How well do first-principles methods describe YbAu3Ga7 (R-3c)?

Volume
- expt.: 18.17 Å³/atom (diffraction)
- calculated, DFT (r2SCAN): 18.27 Å³/atom